At the DFT (r2SCAN) level, YTaAl in P4/nmm, No. 129 shows an average volume per atom of 22.6 A^3/atom.
According to r2SCAN+U, Cu₃Mn₄O₁₂ in Immm, No. 71 has an average volume per atom of 9.5 A^3/atom.
According to DFT (r2SCAN), CaLaZn₃ in Cmcm, No. 63 has an average volume per atom of 24.2 A^3/atom.
At the DFT (r2SCAN) level, Ba₈RhAu₂Sb in P2/m, No. 10 shows an average volume per atom of 49.0 A^3/atom.
According to DFT (r2SCAN), ScMgNi in Cmcm, No. 63 has an average volume per atom of 18.6 A^3/atom.
According to DFT (r2SCAN), Ba₃Am₂O₇ in I4/mmm, No. 139 has an average volume per atom of 17.9 A^3/atom.
At the r2SCAN+rVV10 level, RbNaPbSe₂ in C2/m, No. 12 shows an average volume per atom of 35.8 A^3/atom.
According to r2SCAN+rVV10, PbSnH₂Cl₈ in C2/m, No. 12 has an average volume per atom of 25.1 A^3/atom.
According to DFT (r2SCAN), Sc₂MgPt₄Al in P4/mmm, No. 123 has an average volume per atom of 16.2 A^3/atom.
At the DFT (r2SCAN) level, CaPb in P4/mmm shows an average volume per atom of 29.4 A^3/atom.
At the DFT (r2SCAN) level, ordered Zr₀.₅Ti₀.₅Si₂ in Amm2, No. 38 shows an average volume per atom of 15.5 A^3/atom.
At the DFT (r2SCAN) level, RaNb₂O₆ in P2₁/c, No. 14 shows an average volume per atom of 14.4 A^3/atom.
At the DFT (r2SCAN) level, ScZrZn₄ in F4̄3m, No. 216 shows an average volume per atom of 16.6 A^3/atom.
At the r2SCAN+rVV10 level, In₃SbSe₆ in P2₁/m, No. 11 shows an average volume per atom of 25.8 A^3/atom.
At the DFT (r2SCAN) level, Zr₂RhPt₉ in P4/mmm, No. 123 shows an average volume per atom of 15.9 A^3/atom.
At the DFT (r2SCAN) level, Sc2CrFe3 in P63/mmc shows an average volume per atom of 15.1 A^3/atom.
At the r2SCAN+U level, spinel Ni₂CoO₄ in Fd3̄m, No. 227 shows an average volume per atom of 9.8 A^3/atom.
According to DFT (r2SCAN), MgRh₂P in Cmcm, No. 63 has an average volume per atom of 14.2 A^3/atom.
At the DFT (r2SCAN) level, V₆CrFe₅ in Immm, No. 71 shows an average volume per atom of 12.8 A^3/atom.
At the r2SCAN+rVV10 level, CsPuSe₂ in R3̄m, No. 166 shows an average volume per atom of 33.7 A^3/atom.
According to DFT (r2SCAN), BaMg6Zn2 in P4/mmm has an average volume per atom of 24.5 A^3/atom.
According to r2SCAN+U, BiCrBO₅ in C2/c, No. 15 has an average volume per atom of 10.3 A^3/atom.
At the DFT (r2SCAN) level, Nb9Pt4Ga in I4/mcm shows an average volume per atom of 17.0 A^3/atom.
In experiments on RuB2 (Pmmn), the volume is 8.97 Å³/atom (diffraction). At the DFT (r2SCAN) level, ReB2-type ruthenium diboride shows an average volume per atom of 8.9 A^3/atom.
According to r2SCAN+rVV10, KScGeTe3 in P21/m has an average volume per atom of 32.5 A^3/atom.
According to DFT (r2SCAN), CoPd₂Te₄ in C2/m, No. 12 has an average volume per atom of 22.4 A^3/atom.
According to DFT (r2SCAN), Rb₆O in P6₃/m, No. 176 has an average volume per atom of 69.0 A^3/atom.
According to r2SCAN+rVV10, Rb₃IBrF in C2/m, No. 12 has an average volume per atom of 37.8 A^3/atom.
According to r2SCAN+rVV10, Ba₂MnInS₅ in Cmc2₁, No. 36 has an average volume per atom of 25.0 A^3/atom.
At the r2SCAN+U level, Rb₂Np₃IrO₁₂ in P1, No. 1 shows an average volume per atom of 17.7 A^3/atom.
According to DFT (r2SCAN), SrMgPt in P4/nmm, No. 129 has an average volume per atom of 24.5 A^3/atom.
At the r2SCAN+U level, LiAg₃Mn₂O₆ in C2/m, No. 12 shows an average volume per atom of 11.4 A^3/atom.